Simulation summary

| crystal | space group | functional | remark | result | expt. |
|---|---|---|---|---|---|
| KLiHfTe3 | Pnma | r2SCAN | without LO-TO splitting | ω_max(Γ) 364 1/cm | - |
| As2K2S6Sn | P-3 | HSE06 | - | computed bandgap 1.92 eV | band gap = 1.89 eV (powder, diffuse reflectance) |